First-principles data

- rock salt lithium bromide in Fm3̄m, on the r2SCAN structure: HSE06 with spin-orbit coupling calculated E_gap 6.02 eV [measured: band gap = 7.6 eV]
- Cs3Bi2I6Cl3 in P-3m1: HSE06 calculated E_gap 2.83 eV [measured: optical gap = 2.07 eV]
- perovskite calcium tin oxide: vdW-DF2 calculated E_gap 2.01 eV [measured: band gap = 4.4 eV (orthorhombic perovskite)]
- K3Cu3Th2S7 in Cmcm, on the r2SCAN structure: HISS calculated E_gap 2.63 eV [measured: optical gap = 2.49 eV (at an unstated temperature, by optical spectroscopy)]
- AgInTe2 in I-42d: vdW-DF2 calculated E_gap 0.00 eV [measured: band gap = 1.0 eV]
- Ruddlesden-Popper Zr₂Ba₃S₇ in P4₂/mnm: HSEsol calculated E_gap 1.48 eV [measured: band gap = 1.28 eV (single crystal, 295 K, photoluminescence peak)]
- CdBi₂S₄ in C2/m: r²SCAN0 calculated E_gap 3.01 eV
- orthorhombic ZnSiN2 in Pna21, on the r2SCAN structure: HISS calculated E_gap 5.79 eV
- defect chalcopyrite cadmium thiogallate in I4̄, on the r2SCAN structure: G0W0 from r²SCAN, plus r²SCAN's shift by spin-orbit coupling calculated E_gap 3.69 eV [measured: band gap = 3.44 eV]
- caesium arsenide in P6₃cm: HSEsol calculated E_gap 0.53 eV
- gallium(III) bromide in P2₁/c: HSE06 calculated E_gap 4.84 eV
- orthorhombic perovskite lanthanum scandate, on the r2SCAN structure: r²SCAN0 calculated E_gap 7.00 eV [measured: band gap = 6.0 eV (onset of optical conductivity)]
- γ-cuprous bromide: r²SCAN0 calculated E_gap 3.15 eV [measured: band gap = 3.08 eV (cubic (Td), single crystal, direct)]
- K₄GeP₄S₁₂ in C2/c, on the r2SCAN+rVV10 structure: CAM-B3LYP calculated E_gap 5.95 eV [measured: K4GeP4S12 (monoclinic): band gap = 3.0 eV (single crystal)]
- Cd2SnO4 in Pbam: LDA calculated E_gap 0.59 eV
- 1T-PtS2 in P-3m1, on the r2SCAN+rVV10 structure: G0W0 from r²SCAN calculated E_gap 1.33 eV [measured: band gap = 0.95 eV]
- Cu₃Ba₂NaS₅ in C2/m, on the r2SCAN structure: r²SCAN0 calculated E_gap 2.40 eV
- wurtz-stannite CdLi₂GeS₄, on the r2SCAN structure: G0W0 from r²SCAN calculated E_gap 4.09 eV [measured: band gap = 3.15 eV]
- sulvanite Cu3VS4 in P-43m, on the r2SCAN structure: CAM-B3LYP calculated E_gap 4.85 eV [measured: band gap = 1.3 eV (infrared absorption edge)]
- AlO(OH) in Pmn21: HSE06+D3 calculated E_gap 8.16 eV
- ZnErCsTe₃ in Cmcm, on the r2SCAN+rVV10 structure: r²SCANh (remark: 4f levels left out) calculated E_gap 2.23 eV [measured: band gap = 2.12 eV (approximate value)]
- tetragonal BiOBr in P4/nmm, on the r2SCAN+rVV10 structure: G0W0 from r²SCAN calculated E_gap 3.53 eV [measured: band gap = 2.83 eV (powder, diffuse reflectance)]
- hexaindium heptasulfide in P2₁/m, on the r2SCAN structure: G0W0 from r²SCAN calculated E_gap 1.11 eV [measured: band gap = 0.93 eV (optical band-edge spectroscopy)]
- Pb₄B₂O₁₀S in P2₁/c: RPBE calculated E_gap 3.18 eV [measured: band gap = 4.03 eV (monoclinic)]